CaLaIn (P63/mmc), (10-10) surface by DFT-r2SCAN => workfunction 3.15 eV
LaPO4 (P21/c) by r²SCAN+rVV10 => volumetric mass density 5.10 g/cc, energy relative to competing phases -198 meV atom⁻¹, cohesive energy per atom 6.55 eV per atom; vs measured: density 5.08 g/cm³ (monazite, calculated from cell)
CaSnF₆ (No. 148) by r²SCAN+U, scaled to measurement => r²SCAN+U emission energy E_em of Mn²⁺ 2.36 eV
AgIn3As2S2 (P-4m2) by HSE06+D3 => formation energy per atom -0.38 eV per atom
Sr₇YbCu₁₆Si₈Se₃₂ (No. 5) by DFT-r2SCAN => formation energy per atom -0.84 eV per atom
Ba (Im-3m) by DFT-r2SCAN => volume per atom 65.0 Å3/atom; vs measured: volume 63.44 Å³/atom (300 K, diffraction)
Cu₂MgSiTe₃S (No. 8) by DFT-HSE06 => formation energy per atom -0.50 eV per atom
TbNi2Al (P63/mmc), (0001) surface, no spin by DFT-r2SCAN => surface energy 1.42 J/m2
La2GaN (Cmcm) by DFT-r2SCAN => formation energy per atom -1.02 eV per atom
Re₂Fe₃Al₄(20-1) (No. 12) by DFT-r2SCAN => workfunction 4.41 eV
Mn₁₂Ge₅ (No. 12) by DFT-r2SCAN => magnetization M 0.00 μB per atom
TcRu (P-6m2) by DFT-r2SCAN => volumetric mass density 11.95 g/cc, energy relative to competing phases 15 meV atom⁻¹, cohesive energy per atom 6.34 eV per atom, density of states at the Fermi level 0.83 per eV per atom